DFT results

Q: What does PET-OMat-S (machine-learned potential) give for CsB3S5 [P1]?
A: The mean atomic volume is 24.7 Å³/atom.

Task: estimate the PET-OMAD-S (machine-learned potential) result for Ir3 Mo1 [P6$_{3}$/mmc].
Answer: mean atomic volume 14.2 Å³/atom
As measured, it has a volume of 14.29 Å³/atom (diffraction).